According to HSE, Hf3TiP4 (P3m1) has a V/N of 17.2 Å³/atom.
According to CHGNet 0.3.0 (machine-learned potential), Ni3Sn (I4/mmm) has a V/N of 12.9 Å³/atom. In the lab, Ni3Sn (Fm-3m) shows a volume of 13.37 Å³/atom (diffraction).